First-principles data

| Compound | Symmetry | System | Method | Remark | Result | measured |
|---|---|---|---|---|---|---|
| LiRh6B4 | P-6m2, hexagonal | - | PBEsol with the coupling to phonons | - | Sommerfeld coefficient γ 14.92 mJ/(mol K²) | - |
| ZrNiGa | P-62m | - | r2SCAN+rVV10 | - | density 7.89 g/cm³; energy above competing phases -48 meV/atom; cohesive energy 5.34 eV/atom; states at Fermi level 0.29 per eV per atom | - |
| HgReO4 | P-1, triclinic | - | r²SCAN | - | energy of formation -1.43 eV/atom | - |
| BeAl3 | Pm-3m, cubic | - | r²SCAN | - | volume 14.2 Å³/atom | - |
| Li2TiF6 | P42/mnm | - | r²SCAN | - | net moment 0.00 μB/atom | - |
| ZrTi2S6 | C2/m, monoclinic | - | r2SCAN+rVV10 | - | lowest optical vibration 70 cm⁻¹; highest vibration at Γ, with the longitudinal shift 384 cm⁻¹ | - |
| Ho3SbO3 | C2/m | temperature: 300 | r²SCAN | - | lattice thermal conductivity along c at 300 K by the Boltzmann equation in r2SCAN 1.79 W/(m K) | - |
| Sc3Ir2Si3 | Cmcm, orthorhombic | - | r2SCAN, from the Fermi surface | - | mean plasma frequency 2.28 eV | - |
| Mg15H22F8 | C2/m, monoclinic | - | HSE06 | - | calculated least direct gap 5.97 eV; density 1.25 g/cm³; energy above competing phases 50 meV/atom | - |
| LiNbTe2 | P-3m1 | - | r2SCAN, for the best-conducting or the mean polarisation | above a zero of ε1 at 0.99 eV that is too damped to count | energy of the lowest plasmon for the best-conducting or the mean polarisation 17.60 eV | - |
| Ba2MgUO6 | Fm-3m | - | r²SCAN | - | net moment 0.00 μB/atom | - |
| ordered LiIn0.5Al0.5 | F-43m, cubic | - | r²SCAN | - | net moment 0.00 μB/atom | - |
| GeTe | P63mc, hexagonal | - | optB86b-vdW | - | density 5.95 g/cm³ | GeTe (R3m): density = 6.14 g/cm³ |
| Cs2KCuO2 | P42/mnm | - | DD-r2SCANH with spin-orbit coupling | - | excess of the least direct gap over the band gap by DD-r2SCANH 0.08 eV | - |
| InGa2S3 | Cm | - | r²SCAN | - | net moment 0.00 μB/atom | - |
| La3YI2O12Cl2 | P2, monoclinic | - | r²SCAN | - | energy of formation -2.17 eV/atom | - |
| LuYMg2Hg4 | P4/mmm | - | r²SCAN | - | calculated band gap 0.00 eV | - |
| Tc4O11F6 | P-1, triclinic | - | an independent-particle absorption spectrum (r2SCAN+rVV10, shifted to HSE06's gap) | - | birefringence at 589 nm 0.433; refractive index at 589 nm 2.41; calculated height of the onset of absorption above the band gap 0.04 eV | - |
| YTe2S | Cmcm, orthorhombic | - | r2SCAN+rVV10 | - | volume 26.7 Å³/atom | - |
| rosiaite-type PbSb2O6 | - | - | HSE06 | - | energy of formation -1.40 eV/atom | - |
| CuAu5 | P4/mmm, tetragonal | - | linear response in PBEsol | - | electron-phonon coupling λ 0.18 | - |
| chalcopyrite CdSiAs2 | - | gap: HSE06, wavelength: 589, thickness: 500 | an independent-particle absorption spectrum (r2SCAN+rVV10, shifted to HSE06's gap) | - | calculated height of the onset of absorption above the band gap 0.26 eV; spread of the onset of absorption between polarisations 0.29 eV; absorption coefficient at 589 nm 2.99 per μm; limiting solar efficiency of a film 500 nm thick 24.8 %; refractive index at 589 nm 3.89; birefringence at 589 nm 0.021 | - |
| fluorite CaF2 | - | - | r²SCAN | - | harmonic heat capacity per volume at 298 K by r2SCAN 2.69 MJ/(m³·K) | - |
| SrCu2Ga | R-3m, rhombohedral | - | PBEsol | - | volume 20.2 Å³/atom | volume = 20.96 Å³/atom (diffraction) |